Simulation summary

According to DFT-PBEsol, tetragonal ordered Mg0.25Cd0.75Te in I-42m, tetragonal ((110) in-plane biaxial strain of +1.5%, no out-of-plane cell relaxation) has a computed E_g of 0.93 eV.

At the mBEEF level, orthorhombic Ni2CuIn in Pmmn, orthorhombic shows a D(E) averaged from about 0.2 eV below to about 0.2 eV above E_F of 0.455 states/eV per atom.

According to HISS, NaCl-type GaTe has a V/N of 24.9 Å^3/atom. As measured, GaTe (C2/m) has a volume of 29.94 Å³/atom (diffraction).

According to DFT-r2SCAN, hexagonal SrAg2Al3 in P6/mmm, hexagonal has a formation energy per atom of -0.31 eV atom⁻¹.

At the DFT-PBEsol level, triclinic MgGa2Se3Te in P1, triclinic (P1-ordered, unlike-pair fraction 50%) shows a V/N of 26.6 Å^3/atom.

At the DFT-PBEsol level, tetragonal MnRu2As in P4/mmm, tetragonal (up-up-down magnetic order) shows a net magnetization of 0.27 Bohr magnetons per atom.

According to PET-OMat-S (machine-learned potential), orthorhombic BaMg2LaFe in Imma, orthorhombic (C2/m ordered phase) has a total energy with respect to the P4/mmm-ordered phase of 71.28 meV/atom.

At the DFT-HSE06 level, Pt3PdNi4 in Pmm2 (remark: doubtful) shows a V/N of 13.5 Å^3/atom.

At the DFT-PBEsol level, tetragonal ordered RuIn0.2Al0.8 in P4/mmm, tetragonal (remark: without LO-TO splitting) shows a highest phonon wavenumber at q = 0 (without LO–TO splitting) of 341 cm⁻¹.

At the PBEsol+DMFT level, tetragonal MnFe5Al6 in P4/mmm, tetragonal (+2.25% [110]/[001] shear strain) shows a largest lasting magnetic moment of any d shell in the paramagnetic regime of 2.106 μ_B and a maximum equal-time d-shell moment of 2.639 μ_B.

According to PET-OMat-S (machine-learned potential), orthorhombic SrCaIrPtSn4 in Amm2, orthorhombic (-0.5% equibiaxial strain in (001)) has a total energy per atom referenced to zero strain of 0.501 meV/atom and a mean in-plane normal stress in the tension-positive convention of -0.651 GPa.

At the DFT-r2SCAN level, B20-type MnGe (↑↑↓↓ spin order) (remark: doubtful) shows a V/N of 14.4 Å^3/atom.

According to DFT-r2SCAN, monoclinic Li5RuO4 in C2/m, monoclinic has a hole eff. mass (directional harmonic avg.) of 2.521 mₑ and a max. atomic spin moment m_s of 2.267 μ_B.

At the DFT-r2SCAN level, orthorhombic SrMg2Pd in Cmcm, orthorhombic shows a computed E_g of 0.00 eV.

According to r2SCAN+D3(BJ), rhombohedral LaClAt2 in R3m, rhombohedral (+3% equibiaxial strain in (0001)) has a hole eff. mass (directional harmonic avg.) of 0.533 mₑ, a total energy per atom referenced to zero strain of 15.95 meV/atom and a mean in-plane normal stress in the tension-positive convention of 2.096 GPa.

According to LAK, monoclinic LiVS2 in C2/m, monoclinic has a net magnetization of 0.00 Bohr magnetons per atom.

According to DFT-PBEsol, CrW3C2N2 in P3m1 has a formation energy per atom of -0.30 eV atom⁻¹.

At the DFT-r2SCAN level, hexagonal LiVTe2 in P63/mmc, hexagonal shows a V/N of 21.7 Å^3/atom.

According to DFT-HSE06, tetragonal AgInS2 ([110] axis strained uniaxially by -1.5%) has a V/N of 24.7 Å^3/atom. Experimentally, unstrained AgInS2 (I-42d) has a volume of 24.16 Å³/atom (diffraction).

At the DFT-HSE06 level, TiIr2Al in Fm-3m shows a D(E) averaged from about 0.2 eV below to about 0.2 eV above E_F of 0.837 states/eV per atom and an average Fermi velocity of 2.757 10⁵ m/s.

At the PET-OMat-S (machine-learned potential) level, rhombohedral Nb6Cu7 in R-3m, rhombohedral (remark: without LO-TO splitting) shows a highest phonon wavenumber at q = 0 (without LO–TO splitting) of 299 cm⁻¹.

According to HSE06+D3(BJ), C3H20N4S10 in Fmm2 (at 0.5 GPa) has a computed minimum vertical band gap of 2.531 eV.

At the rMS-RPBEl level, Cr5Co in Cmmm (remark: doubtful) shows a net magnetization of 0.50 Bohr magnetons per atom.

At the DFT-r2SCAN level, orthorhombic SrCaAu2In8 in Pmm2, orthorhombic shows a D(E) averaged from about 0.4 eV below to about 0.4 eV above E_F of 0.398 states/eV per atom.